First-principles data

When SiGe (P63/mmc) is calculated with LDA (remark: without LO-TO splitting), the top zone-centre optical mode is 265 cm⁻¹. Experimentally, Si0.5Ge0.5 (diamond-type random alloy, Fd-3m) has a highest zone-centre phonon of 490 cm⁻¹ (film, 300 K, Raman scattering). When InBNP (P3m1) is calculated with PET-OMat-S (machine-learned potential) (remark: without LO-TO splitting), the top zone-centre optical mode is 922 cm⁻¹.